KIn(TeO3)2 (Pnma) / AM05 / mean atomic volume: 17 Å3/atom; vs observed: volume = 16.01 Å³/atom (298 K, diffraction)
La4FeSb2S10 (Pbcm) / HSE06 (remark: in its own antiferromagnetic order) / magnetic moment per atom: 0.0 μ_B/atom